DFT results

hexagonal UPtSn (P-62m), under uniaxial strain of +1.5% in the [1-100] direction by r²SCAN -> V/N 22.7 Å3/atom; vs measured: unstrained UPtSn (F-43m): volume 24.14 Å³/atom (diffraction)
monoclinic MoReSe4 (P21/m) by LDA -> DOS near EF (about ±0.4 eV) 0.348 states/eV per atom
C2N2O6S2 (C2/c) by MN15 -> calculated band-gap energy 7.46 eV
monoclinic ScSbSe3 (P21/m) by DD-r2SCANH -> calculated band-gap energy 1.27 eV
half-Heusler ZrIrAs (F-43m) by PET-OMat-S (machine-learned potential) -> V/N 19.5 Å3/atom
tetragonal NbMnPt4Al2 (P4/mmm), fixed CrMnPt4Al2 cell by GGA-PBEsol (remark: doubtful: the average over energy may be far from the value at the Fermi level itself, and can even change the other way) -> DOS near EF (about ±0.4 eV) 0.834 states/eV per atom
monoclinic NaCrHfTe4 (Cm), FM ordering by HSE06 (remark: doubtful: it includes the strain energy of another functional's geometry) -> formation energy from the elements -0.86 eV/atom
Sr6TaSe8 (Fm-3m) by LAK -> DOS near EF (about ±0.4 eV) 0.468 states/eV per atom
tetragonal Co2PtTiSi2 (P-4m2), fixed Co2PtNiSi2 cell by GGA-PBEsol -> DOS near EF (about ±0.2 eV) 0.934 states/eV per atom
hexagonal RbLuTe2 (P63/mmc) by HSE06 -> calculated density 5.872 g cm⁻³, average distance from each atom to its closest neighbor 3.209 Å, a 4.446 Å, unit-cell edge length c 17.04 Å, average Rb-site bond length (6 nearest neighbors) 3.645 Å
trigonal HfVSe3Te (P3m1) by PBEsol+DMFT -> largest local d moment surviving at long times in the paramagnet 1.234 μ_B, highest instantaneous on-site magnetic moment of the d electrons 2.148 μ_B, quasiparticle mass renormalisation 2.252
rhombohedral Ca2TiRh3 (R-3m), +1.2% equibiaxial strain in (11-20) by PET-MAD-S 1.6 (machine-learned potential) -> elastic strain energy 3.281 meV/atom, average in-plane normal stress (+ tensile, − compressive) 2.393 GPa
monoclinic Co4Ag3Al (Cm), FM ordering by GGA-PBEsol -> DOS near EF (about ±0.2 eV) 0.973 states/eV per atom, electron spin polarization in an energy window around EF -62.37 %, maximum atom-resolved spin moment 1.622 μ_B
monoclinic Au2Al2SeS3 (C2) by GGA-PBEsol -> formation energy from the elements -0.58 eV/atom
monoclinic Rh2Pt2Cu3 (C2/m), fixed Co2Pt2Cu3 cell by r²SCAN -> DOS near EF (about ±0.2 eV) 0.952 states/eV per atom
tetragonal GdAgOS (P4/nmm) by MACE-MPA-0 (machine-learned potential) -> lowest zone-center optical phonon frequency (negative if imaginary) -26.86 cm⁻¹
rhombohedral TaWSi2 (R-3m) by r2SCAN+SOC (remark: doubtful: it includes the strain energy of another functional's geometry) -> formation energy from the elements 0.33 eV/atom
hexagonal Na2Cd2GeSn (P-6m2) by SevenNet-l3i5 (machine-learned potential) (remark: without LO-TO splitting) -> top zone-centre optical mode 166 cm⁻¹
langasite-type Ca3Al3Si2TaO14 by GGA-PBEsol -> V/N 11.8 Å3/atom
Sr4Ga6O12S (I-43m) by GGA-PBEsol -> V/N 18.5 Å3/atom
rhombohedral AgNCO (R3m) by GW (G₀W₀@r2SCAN) -> calculated lowest direct bandgap 3.945 eV
beta-InSe, pressure: 2 GPa by rev-vdW-DF2 (remark: without LO-TO splitting) -> top zone-centre optical mode 229 cm⁻¹; vs measured: InSe (P63/mmc) at ambient pressure: highest zone-centre phonon 227 cm⁻¹ (micro-Raman at room temperature)
tetragonal Sc2Rh4TlAl (P4/mmm) by MACE-MPA-0 (machine-learned potential) -> modulus of rigidity (Hill average) 62.01 GPa, E_Hill 164.3 GPa, C11 252.2 GPa, C12 90.16 GPa, C13 136.8 GPa, C33 179.1 GPa
tetragonal Sr2Lu2O5 (P4/mmm) by MACE-MPA-0 (machine-learned potential) -> formation energy from the elements -3.26 eV/atom
hexagonal CuAlSe2 (P63/mmc) by MN15-L -> calculated band-gap energy 1.50 eV; vs measured: CuAlSe2 (chalcopyrite, I-42d): band gap 2.67 eV (298 K)
trigonal RbCaSbCl6 (P312) by GGA-PBEsol -> calculated band-gap energy 3.50 eV
hexagonal V2MoS6 (P-6m2) by HSE06 -> maximum atom-resolved spin moment 1.148 μ_B
tetragonal Sn3CGe2 (P-4m2), under uniaxial strain of +1.5% in the [001] direction by r²SCAN -> V/N 24.2 Å3/atom
rhombohedral Co3AuSn6 (R-3m) by PET-OMat-S (machine-learned potential) -> V/N 19.9 Å3/atom
orthorhombic CuAlSnSe4 (Imma) by optB88-vdW (remark: doubtful: it includes the strain energy of another functional's geometry) -> formation energy from the elements -0.51 eV/atom
Nb4MnRu (Pmmn) by LDA (remark: doubtful: it includes the strain energy of another functional's geometry) -> formation energy from the elements -0.08 eV/atom
hexagonal Zr5AlC2 (P-6m2) by HSE06 -> DOS near EF (about ±0.2 eV) 0.258 states/eV per atom